Calculated properties

With PBE, we obtain for the orthorhombic BeCd2SSe2(010) surface (No. 44) (18.4 Å film) a mean distance to the nearest neighbour of 2.350 Å, a distance between the film's outermost nuclei of 16.32 Å and a shortest distance between two atoms of 2.220 Å.
Calculations on a germanium atom occupying an indium lattice site (GeIn) in cubic F6InLiTl2 (No. 225) (1 in 4) with PBE yield a lattice constant a of 8.564 Å, a mean distance from the doped site to its 6 nearest neighbours of 1.846 Å and a change in volume per atom of 0.154 %.
Calculations on Bi substituting for Sn in SnSiGe2 (R3m) (under +3% of biaxial strain in the (0001) plane ({111} on the underlying cubic axes), 1 in 7) with MACE-MPA-0 (machine-learned potential) yield a substitution energy of 0.48 eV.
Calculations on RuCu3Al8 (C222) with LDA yield a lattice constant a of 4.869 Å, a lattice constant b of 8.406 Å and a lattice constant c of 8.471 Å.
With PBE, we obtain for the orthorhombic AlBiNi2(100) surface (No. 31) (7.9 Å film) (remark: doubtful: it includes the strain energy of another functional's geometry) a surface energy of 0.99 J/m².
With PET-OMat-S (machine-learned potential), we obtain for a neutral Si vacancy (next to 5 Ge and 5 W) in W2MoGe2Si4 (Cm) (27-atom cell, from the pure elements) a defect formation energy of 1.58 eV.
With PBE, we obtain for the simple cubic germanium(111) surface (No. 221) (4.6 Å film) a calculated band gap of 0.00 eV.
Calculations on a neutral Ti-on-Al antisite (next to 8 Al, 2 Ti and 2 W) in TiWAl6 (C2/m) (24-atom cell, from the pure elements) with r2SCAN yield a defect formation energy of 0.05 eV.
With PBE, we obtain for the tetragonal CoFe2Ni(110) surface (No. 123) (6.1 Å film) a density of states within about 0.2 eV of the Fermi level of 0.817 states/eV per atom, a spin polarisation near the Fermi level of -54.17 % and a largest spin moment on one atom of 3.017 μB.
With PBE+D3(BJ), we obtain for a sheet of TiSSe (P3m1) (2 layers) a mean distance to the nearest neighbour of 2.454 Å, a height between the outermost atoms of 8.787 Å and a mean spacing of the layers of 5.787 Å.
With r2SCAN, we obtain for the (11-20) surface of Na2PdC2 (P-3m1) (4.5 Å film) a calculated band gap of 1.50 eV. Experiment gives bulk Na2PdC2 (P-3m1) a smallest direct gap of 2.09 eV (powder, diffuse reflectance).
Calculations on the rhombohedral Mo6W(11-20) surface (No. 148) (17.6 Å film) with r2SCAN (remark: doubtful: it includes the strain energy of another functional's geometry) yield a surface energy of 3.21 J/m².